DFT results

| Compound | Symmetry | System | measured | Functional | Remark | Result |
|---|---|---|---|---|---|---|
| AgBSe₂ | #122 | under 1.5 GPa pressure | - | DFT-r2SCAN | - | computed minimum direct energy gap 1.990 eV |
| InScO₃ | #146 | - | - | WC | - | computed minimum direct energy gap 3.122 eV |
| Sr₂ZrSnO₆ | #25 | - | - | SevenNet-l3i5 (machine-learned potential) | - | bulk elastic modulus 134 GPa |
| FeCo9 | Amm2 | -3% uniaxial strain along [010] | - | DFT (LDA) | - | computed bandgap energy 0.00 eV |
| TiTaO₄ | #115 | - | - | DFT-PBEsol | - | magnetic moment per atom 0.15 μ_B/atom |
| GeC | Cm | - | - | LAK | - | electronic density of states near the Fermi level (within about 0.2 eV) 0.146 states/eV per atom |
| VSeTe | - | 2D sheet, ΔL/L_0 = +3% along the in-plane direction orthogonal to a shortest lattice vector, other dimensions clamped | - | DFT-PBE | doubtful | work function φ 5.22 eV |
| V₃NbC₃Si | #71 | - | - | DFT (LDA) | - | E_form -0.07 eV per atom |
| alpha-germanium(IV) nitride | - | -1% [0001] uniaxial strain | unstrained Ge3N4 (P31c): a = 8.202, c = 5.941 Å (powder); unstrained Ge3N4 (α, P31c): density = 5.25 g/cm³ | DFT-PBE | - | a-axis lattice constant 8.316 angstrom; lattice parameter c 5.940 angstrom; density ρ 5.114 g/cm³; avg. NN distance r_NN 1.846 angstrom; shortest bond length from Ge to its first coordination sphere 1.838 angstrom; largest Ge–ligand distance in the first coordination shell 1.863 angstrom |
| marcasite-type iron diselenide | - | - | volume = 16.51 Å³/atom (148 K, diffraction) | MACE-MPA-0 (machine-learned potential) | - | volume 16.3 Å3/atom |
| NiCo2Se4 | Fd-3m | -3% biaxial strain in the (001) plane | - | DFT-PBE | - | computed bandgap energy 0.00 eV |
| PbSn4Se5 | I4/mmm | -1.6% biaxial strain in the (001) plane | - | DFT-PBEsol | - | volume 25.9 Å3/atom |